Simulation summary

* As1 Ga1 Sc2 Ta2 in F222, orthorhombic, (010)-plane biaxial strain: +0.8%: GGA-PBE (remark: doubtful) density of states within about 0.2 eV of the Fermi energy 0.382 states/eV per atom
* alpha-Sn in Fd-3m: DFT-LDA calculated band gap 0.0 eV [experimental value: band gap = 0.0 eV (α, 300 K)]
* Al1 Co3 in P-3m1, trigonal, [11-20] axis strained uniaxially by -2%: GGA-PBE atomic volume 11 Å³ per atom
* Ga1 N2 Sc1 in P3m1, trigonal: GGA-PBE average electron effective mass 0.21 m_e
* Cs2NaAgF6 in Fm-3m: GGA-PBEsol lowest Γ-point phonon frequency excluding acoustic modes (imaginary reported as negative) -80.46 cm^-1
* As1 B4 N1 P2 in Amm2, orthorhombic: GFN1-xTB (tight binding) average electron effective mass 0.38 m_e
* Sr2MnFeO6 in P4/mmm: HSEsol maximum site-projected spin moment 3.565 μB
* CoCu in R-3m: revPBE total magnetic moment per atom 0.8 μ_B/atom
* Hg2 Se1 Te1 in R3m, rhombohedral, at the lattice parameters of Cd2SeTe: r²SCAN (remark: without LO-TO splitting) highest-frequency Γ mode without LO–TO splitting 163 cm^-1
* Ge3 N8 Si2 Sn1 in Pm, monoclinic, under uniaxial strain of +1.6% in the [010] direction, other dimensions fixed: GGA-PBEsol (remark: doubtful) orientationally averaged effective hole mass (harmonic average) 1.827 m_e, E_strain 3.701 meV/atom
* Re3 S3 Se5 W1 in Pm, monoclinic: vdW-DF formation energy from the elements -0.4 eV/atom
* Ga2 Ge1 Sb2 Se7 in P3m1, trigonal: rVV10 formation energy from the elements -0.3 eV/atom
* Sn4S5Te3 in Cm, -1.5% biaxial strain in the (100) plane: DFT-LDA density of states within about 0.4 eV of the Fermi energy 0.226 states/eV per atom
* Ge2 Si4 W3 in Cm, monoclinic, (100)-plane biaxial strain: +0.75%: DFT-LDA atomic volume 14 Å³ per atom
* Ge1 O8 Si3 in C2/m, monoclinic, (010)-plane biaxial strain: +2%: r²SCAN atomic volume 8 Å³ per atom
* Au1 Br2 Cu1 in P-4m2, tetragonal: HSE03 calculated band gap 1.2 eV
* N3 Nb2 V1 in C2/m, monoclinic, (001)-plane biaxial strain: +1%: r²SCAN a 12.14 Å, lattice parameter b 2.947 Å, lattice constant c 7.368 Å, density 7.619 g/cm³, mean nearest-neighbor separation 2.127 Å, smallest first-neighbour distance of niobium 2.095 Å
* Ga3 Ge1 in P6_3/mmc, hexagonal: MACE-MPA-0 (machine-learned potential) formation energy from the elements 0.1 eV/atom
* BP (boron phosphide) in P6_3mc, hexagonal, at p = 10 GPa: DFT-LDA static dielectric constant ε0 9 [experimental value: BP (zincblende, F-43m) at ambient pressure: static permittivity = 11 (300 K)]
* Fe2 Mn1 Pd4 Pt5 in Pmm2, orthorhombic: vdW-DF-C09 density of states within about 0.4 eV of the Fermi energy 0.921 states/eV per atom, spin polarization around the Fermi energy -21.90 %, maximum site-projected spin moment 3.827 μB
* Ge4 Ni2 Pd1 Pt1 in Pm, monoclinic: PET-OMat-S (machine-learned potential) (remark: without LO-TO splitting) highest-frequency Γ mode without LO–TO splitting 259 cm^-1
* ZnFeNiO4 in Imma: r²SCAN density of states within about 0.4 eV of the Fermi energy 0.375 states/eV per atom, spin polarization around the Fermi energy -15.77 %, maximum site-projected spin moment 2.618 μB
* Ga4Te2SeS, sheet, -2.4% biaxial strain in its plane: SCAN (remark: doubtful) ionisation energy 5.3 eV
* Pt1 S2 Se2 Sn1, nanosheet, +1% in-plane uniaxial strain perpendicular to the shortest lattice vector: r²SCAN average electron effective mass 0.47 m_e
* Mo1 S4 W1, nanosheet, in-plane εxx = εyy = -0.75%: GFN1-xTB (tight binding) E_strain 1.311 meV/atom, average in-plane stress (tensile positive) -0.949 N/m
* Mg1 S3 Zn2 in Imm2, orthorhombic: GGA-PBEsol (remark: without LO-TO splitting) highest-frequency Γ mode without LO–TO splitting 361 cm^-1
* C3 Ge2 Pb5 in P3m1, trigonal: DFT-LDA density of states within about 0.2 eV of the Fermi energy 0.276 states/eV per atom
* cubic SrTiO3 in Pm-3m, -1.5% uniaxial strain along [111]: GGA-PBEsol calculated direct gap Eg,dir 2.095 eV [experimental value: unstrained SrTiO3 (perovskite, Pm-3m): smallest direct gap = 3.75 eV (ellipsometry)]
* Nb1 O8 Sc2 Ta1 in I-4, tetragonal, (001)-plane biaxial strain: -1%: r²SCAN+D3(BJ)-ATM calculated band gap 3.9 eV
* CdAl2HfO6 in P-3m1, -1.5% biaxial strain in the (0001) plane: GGA-PBE out-of-plane strain normal to (0001) 1.567 %
* SnSi4Ge5 in I-4m2: GGA-PBE (remark: without LO-TO splitting) highest-frequency Γ mode without LO–TO splitting 385 cm^-1
* Ru1 Ti1 in Pm-3m, cubic, at p = 3 GPa: GGA-PBE atomic volume 14 Å³ per atom [experimental value: Ru1 Ti1 (Pm-3m) at ambient pressure: volume = 14.42 Å³/atom (diffraction)]